Calculated properties

crystal & space group & system & functional & result & lab value \\
\hline
Na7Co2O6 & C2/c & - & DFT-PBE & lattice constant a 14.889 Å; lattice constant b 5.798 Å; lattice constant c 10.588 Å; cell angle β 105.05 degrees & - \\
rocksalt lanthanum monosulphide & Fm-3m & - & HSEsol & elastic constant C33 225 GPa; elastic constant C44 23.6 GPa; elastic constant C66 23.6 GPa & - \\
hexagonal yttrium disilicide & - & - & PBE0 & lattice constant a 4.037 Å; lattice constant c 3.994 Å & a = 3.85, c = 4.14 Å (AlB2 type) \\
Ag2GeS3 & Cmc2_1 & - & AM05 & volume 21.8 Å³/atom & volume = 22.06 Å³/atom (diffraction) \\
BaLa2In2Se7 & Pbam & on the r2SCAN+rVV10 structure & B3LYP & computed least direct gap 1.87 eV & - \\
smithsonite (ZnCO3) & R-3c & on the r2SCAN structure & diffusion Monte Carlo & cohesive energy 5.00 eV per atom & - \\
rocksalt strontium monosulfide & - & at the r2SCAN+rVV10 geometry & DFT-HSE06 & computed band gap 3.44 eV & band gap = 4.1 eV \\
CrCl2 & Pnnm & - & r²SCAN0 & volume 23.5 Å³/atom & volume = 23.00 Å³/atom (diffraction) \\
tetragonal thallium monoselenide & - & - & MACE-MPA-0 (a learned potential that was trained on PBE), at its own relaxed structure and not DFT's & formation energy -0.29 eV/atom & formation enthalpy = -61.3 kJ/mol (298 K) \\
Cs2Cd3Te4 & Ibam & - & DFT-HSE06 & computed band gap 2.46 eV & band gap = 2.45 eV (single crystal, direct, undoped) \\
AlB2-type vanadium diboride & - & - & rev-vdW-DF2 & formation energy -0.75 eV/atom & formation enthalpy = -203.8 kJ/mol (hexagonal, 298 K) \\
antimony selenide iodide & Pnma & - & revPBE+D3 & highest phonon at Γ with LO-TO splitting 212 cm⁻¹ & - \\